Computed values

formula; system; functional; theoretical widest gap near the Fermi level [eV]; theoretical gap between filled and empty levels [eV]; lab value
M'-type yttrium orthotantalate; neutral Li interstitial, 24-atom cell; rSCAN; 4.528; 0.000; YTaO4 (P2/c): optical gap 5.1 eV (at an unstated temperature, from absorption and luminescence, on a powder)